Q: What does revTPSS give for defect chalcopyrite cadmium thiogallate?
A: The calculated min. direct gap is 2.35 eV.
When it is measured, the smallest direct gap is 3.44 eV (optical absorption).

Q: What does revPBE+D3 give for VAlTe₂O₈ (P2₁/c)?
A: The calculated min. direct gap is 2.62 eV.
In experiments on VAlTe2O8 (P21/c), the band gap is 2.9 eV (UV-vis diffuse reflectance).

Task: estimate the PBE+D3 result for stephanite (Ag₅SbS₄).
Answer: calculated min. direct gap 0.69 eV
Experiment gives it a band gap of 1.62 eV (stephanite, powder, diffuse reflectance spectroscopy).

Q: What does HSE06 with spin-orbit coupling give for SrHI₃O₉ (P2₁/c) (r2SCAN-optimized structure)?
A: The calculated min. direct gap is 4.53 eV.

Q: What does PBE0 give for chalcopyrite zinc silicon phosphide (I4̄2d)?
A: The calculated min. direct gap is 2.67 eV.
In the lab, it shows a smallest direct gap of 2.96 eV (chalcopyrite, 298 K, at Gamma).

Q: What does B3LYP give for MgO (Fm-3m) (on the r2SCAN structure)?
A: The calculated min. direct gap is 7.06 eV.
Measurements on it find a band gap of 7.8 eV (direct).

Task: estimate the DD-r2SCANH with spin-orbit coupling result for melilite-type CdSr₂Ge₂OS₆ (r2SCAN-optimized structure).
Answer: calculated min. direct gap 4.47 eV
Measurements on it find a band gap of 3.62 eV (optical).

Task: estimate the HSE06, corrected for spin-orbit coupling result for monoclinic NaSbS2 (C2/c).
Answer: calculated min. direct gap 1.60 eV
Experimentally, NaSbS2 (alloy, Fm-3m) has a smallest direct gap of 2.0 eV (film, optical absorption).

Task: estimate the BEEF-vdW result for tantalum pentachloride (C2/m).
Answer: calculated min. direct gap 2.77 eV

Q: What does G0W0@r2SCAN give for rutile magnesium fluoride (P4₂/mnm) (r2SCAN-optimized structure)?
A: The calculated min. direct gap is 12.49 eV.
Measurements on MgF2 (P42/mnm) find a band gap of 12.0 eV.

Q: What does HSE give for melilite-type strontium magnesium disilicate (r2SCAN-optimized structure)?
A: The calculated min. direct gap is 6.62 eV.

Task: estimate the HSEsol result for beta-strontium cyanamide (R3̄m).
Answer: calculated min. direct gap 5.33 eV

Task: estimate the HSE06+D3 result for pyrochlore neodymium zirconate (remark: 4f levels left out).
Answer: calculated min. direct gap 5.22 eV

Task: estimate the G0W0@r2SCAN result for inverse spinel NiFe2O4 (Imma) (on the r2SCAN+U structure).
Answer: calculated min. direct gap 1.92 eV

Task: estimate the r2SCANh result for thorium oxyselenide (P4/nmm) (r2SCAN-optimized structure).
Answer: calculated min. direct gap 1.77 eV
Measurements on it find a band gap of 1.65 eV (single crystal, single-crystal optical absorption).

Task: estimate the r2SCAN0 result for BiSbTeSe2 (R3m).
Answer: calculated min. direct gap 1.53 eV
Experiment gives BiSbTeSe2 (tetradymite solid solution, R-3m) a band gap of 0.3 eV (77 K, scanning tunneling spectroscopy).

Task: estimate the LC-ωPBE result for chalcopyrite cadmium silicon phosphide (r2SCAN-optimized structure).
Answer: calculated min. direct gap 6.30 eV
In the lab, it shows a smallest direct gap of 2.71 eV (chalcopyrite, 90 K, thermoreflectance).

Q: What does PBE0 give for alpha-dysprosium(III) sulfide (r2SCAN-optimized structure) (remark: 4f levels left out)?
A: The calculated min. direct gap is 2.19 eV.
As measured, Dy2S3 (Pnma) has a band gap of 1.77 eV (orthorhombic).

Q: What does GGA-PBEsol give for Ca2CuO3 (Immm)?
A: The calculated min. direct gap is 0.36 eV.

Task: estimate the G0W0@PBE result for Bi12GeO20 (I23) (on the r2SCAN structure).
Answer: calculated min. direct gap 3.95 eV

Task: estimate the LC-ωPBE result for Ta₄Ba₅O₁₅ (P3̄m1) (r2SCAN-optimized structure).
Answer: calculated min. direct gap 9.93 eV

Q: What does CAM-B3LYP give for BaLa2In2Se7 (Pbam) (on the r2SCAN+rVV10 structure)?
A: The calculated min. direct gap is 3.98 eV.

Q: What does vdW-DF2 give for molybdenum tribromide (Pmmn)?
A: The calculated min. direct gap is 1.45 eV.

Task: estimate the mBJ result for cobalt triantimonide (Im3̄) (r2SCAN-optimized structure).
Answer: calculated min. direct gap 0.39 eV
Measurements on CoSb3 (Im-3) find a band gap of 0.04 eV (skutterudite, single crystal, Shubnikov-de Haas).

Q: What does r2SCAN+U+rVV10 give for CuSO₄·5H₂O (P1̄)?
A: The calculated min. direct gap is 2.72 eV.

Q: What does B3LYP give for ZnTmCsTe₃ (Cmcm) (remark: 4f levels left out)?
A: The calculated min. direct gap is 2.59 eV.

Q: What does r2SCANh give for pyrite iron disulfide (r2SCAN-optimized structure)?
A: The calculated min. direct gap is 1.84 eV.

Q: What does HSEsol give for kesterite-type copper zinc germanium selenide?
A: The calculated min. direct gap is 1.17 eV.
Experiment gives it a band gap of 1.38 eV (powder, diffuse reflectance).

Q: What does PBE0 give for wolframite-type MgWO4 (P2/c) (on the r2SCAN structure)?
A: The calculated min. direct gap is 5.70 eV.
As measured, MgWO4 (P2/c) has a band gap of 4.95 eV (77 K, excitation threshold of thermally stimulated luminescence).

Task: estimate the B3LYP result for Rb2TeI6 (Fm-3m).
Answer: calculated min. direct gap 2.66 eV

Task: estimate the MS2 result for α-manganese molybdate.
Answer: calculated min. direct gap 1.62 eV

Task: estimate the G0W0@PBE result for magnesium indium sulfide (Imma) (r2SCAN-optimized structure).
Answer: calculated min. direct gap 2.02 eV